{"formula": "rock-salt CdO", "case": "(001)-oriented surface, 4.8 Å slab", "xc": "optB86b-vdW", "computed band gap [eV]": 0.00, "experimental value": "bulk CdO (Fm-3m): band gap = 0.84 eV (100 K, thermoreflectance)"}
{"formula": "Sr2HfZrS6", "sg": "I4/m", "xc": "HSE06", "computed band gap [eV]": 1.70}